Computed values

The (1 1 0) face of Al3Ti2 (P4/m) (4.4 Å thick film) was studied in GGA-PBEsol, where its near-Fermi-level density of states (DOS, window half-width ≈ 0.2 eV) equals 1.466 states/eV per atom.

Within r²SCAN, Cr at the vanadium position (Cr_V) in Ni3VSe4 (P-43m) (site fraction 1/4) is found to have a spin polarization near EF of -34.85 %, a total magnetization of the cell of 10.3 Bohr magnetons and a largest single-site spin moment (m_max) of 1.092 Bohr magnetons.

Experimentally, Li3In2 (R-3m) has a formation enthalpy of -130.5 kJ/mol (298 K, solution calorimetry in liquid tin). Li3In2 (R-3m) was studied in AM05, where its heat of formation equals -0.31 eV atom⁻¹.

Within HSE, H at the O position (HO) in alpha-Li2O (site fraction 1/16) (remark: doubtful: it includes the strain energy of another functional's geometry) is found to have a substitution energy E_sub of 7.91 eV.

A neutral Sb interstitial (Sb_i) in In7P6Sb (R3m) (42-atom simulation cell, with respect to the elemental phases) was studied in r²SCAN, where its formation enthalpy equals 2.93 eV.

Within rVV10, Sb at the Se position (SbSe) (next to 3 Hf) in ordered Hf0.5Zr0.5SeTe (P-3m1) (site fraction 1/16) is found to have a substitution energy E_sub of 2.08 eV.

Al3Ir2La (Cmcm) was studied in r2SCAN+D3(BJ)-ATM, where its computed band gap equals 0.00 eV.

The (1 0 1) face of Al3Ni2Pd (P4/mmm) (13.8 Å thick film) was studied in MACE-MPA-0 (machine-learned potential), where its surface formation energy equals 1.90 J m⁻².

Within r²SCAN, Sc4N2O3 (C2/m) is found to have a conduction-band effective mass of 1.19 m_0.

InAlSc4N6 (Cmmm) was studied in DFT-LDA (remark: doubtful: the cell and its end members may not have kept one structure), where its energy relative to the composition-weighted average of Sc2InN3 and Sc2AlN3 in their I4/mmm forms equals 21.72 meV/atom.

Within r²SCAN, Ga4Cu3PdY2 (P-4m2) is found to have a lattice parameter a of 4.117 Å and a unit cell dimension c of 10.11 Å.

A neutral S monovacancy (VS) (site 3 of 3) in Pt2S3 (R-3m) (40-site supercell) was studied in r2SCAN+rVV10 (remark: doubtful: the average over energy may be far from the value at the Fermi level itself, and can even change the other way), where its near-Fermi-level density of states (DOS, window half-width ≈ 0.4 eV) equals 0.193 states/eV per atom.